Calculated properties

We ran GGA-PBEsol on CdSiH6 (space group R-3) and found that its volume is 9.1 A^3/atom.
When tin carbide (space group P3m1) is calculated with r²SCAN, the volume is 16.1 A^3/atom.
When Ga2SnTe (space group I-42d) (+3% uniaxial strain along [100]) is calculated with GGA-PBEsol, the volume is 29.9 A^3/atom.
We ran HSE on La3CuHfS7 (space group P63) (remark: doubtful: it relaxed to a cell whose proportions differ from the given one's by over 8%) and found that its volume is 23.9 A^3/atom.
We ran PET-OMAD-S (machine-learned potential) on vanadium mononitride (space group I41md) and found that its volume is 8.3 A^3/atom. Experimentally, VN (Fm-3m) has a volume of 8.79 Å³/atom (diffraction).
We ran PET-OMat-S (machine-learned potential) on W3CrO12 (space group Cm) (at 15 GPa) and found that its volume is 13.1 A^3/atom.
We ran r²SCAN on Y3Pt2Ag3 (space group P-62m) and found that its volume is 21.9 A^3/atom.
We ran GGA-PBEsol on LiCd2GaS4 (space group I-4) and found that its volume is 22.1 A^3/atom.
When Pb2Cd2HgSe5 (space group Cm) is calculated with r²SCAN, the volume is 32.4 A^3/atom.
We ran r²SCAN on Ti2InN (space group P63/mmc) (+1.5% biaxial strain in the (0001) plane) and found that its volume is 14.6 A^3/atom.
We ran r²SCAN on yttrium arsenate (space group P21/c) and found that its volume is 11.0 A^3/atom. In experiments on YAsO4 (I41/amd), the volume is 12.40 Å³/atom (diffraction).
When scandium(III) oxide (space group R-3) is calculated with GGA-PBEsol, the volume is 12.2 A^3/atom. Measurements on Sc2O3 (Ia-3) find a volume of 11.80 Å³/atom (diffraction).
When In3Ga2P2Sb3 (space group R3m) is calculated with PET-OMat-S (machine-learned potential), the volume is 30.0 A^3/atom.
When Cu2ZnSiTe4 (space group Aem2) is calculated with r²SCAN, the volume is 26.6 A^3/atom.
We ran PET-OMat-S (machine-learned potential) on Hf3Pb (space group Pm-3m) and found that its volume is 22.4 A^3/atom.
When BaMgZn2 (space group R3m) (+2% uniaxial strain along [0001]) is calculated with r²SCAN, the volume is 27.9 A^3/atom.
We ran r²SCAN on Mg3Zn4Si2 (space group P-62m) and found that its volume is 16.6 A^3/atom.
We ran r²SCAN on Mg3Zn3SeTe5 (space group P3m1) and found that its volume is 30.0 A^3/atom.
When AlB4NP4 (space group R3m) (at 5 GPa) is calculated with r²SCAN, the volume is 11.5 A^3/atom.
We ran GGA-PBEsol on HgZn4S2Te3 (space group R3m) (+1% biaxial strain in the (0001) plane) and found that its volume is 25.9 A^3/atom.
When ordered Sn0.2Ge0.4Si0.4 (space group Imm2) (+4.5% uniaxial strain along [100]) is calculated with r²SCAN, the volume is 24.4 A^3/atom.
When Sn2ZrSe4Te2 (space group P-3m1) is calculated with vdW-DF2, the volume is 32.1 A^3/atom.
We ran MACE-MPA-0 (machine-learned potential) on MnCu2Zn (space group P4/mmm) (-0.5% biaxial strain in the (001) plane) (remark: doubtful: it relaxed to a cell whose proportions differ from the given one's by over 8%) and found that its volume is 13.1 A^3/atom.
We ran DFT-LDA on TiW4 (space group I4/m) and found that its volume is 15.3 A^3/atom.
We ran PET-OMat-S (machine-learned potential) on Pt3Te2 (space group R32) (+1.5% biaxial strain in the (11-20) plane) and found that its volume is 22.0 A^3/atom.
When LiBiO2 (space group P21/m) is calculated with rev-vdW-DF2, the volume is 14.7 A^3/atom. In the lab, LiBiO2 (Ibam) shows a volume of 14.51 Å³/atom (diffraction).
When Nb2RuAl3 (space group P63/mmc) is calculated with r²SCAN, the volume is 15.5 A^3/atom.
When LiZn2ScO4 (space group I-42m) is calculated with GGA-PBEsol, the volume is 11.9 A^3/atom.
When MgAgInSe2S (space group P1) is calculated with HSE, the volume is 26.3 A^3/atom.
We ran MACE-MPA-0+D3(BJ) (machine-learned potential) on C18H12N2S2 (space group C2) and found that its volume is 10.8 A^3/atom. When it is measured, the volume is 11.02 Å³/atom (100 K, diffraction).
When AsI2 (space group P-1) is calculated with r2SCAN+D3(BJ), the volume is 38.7 A^3/atom.
We ran r2SCAN+D3(BJ) on Ga2TeSe4 (space group C2/m) and found that its volume is 26.3 A^3/atom.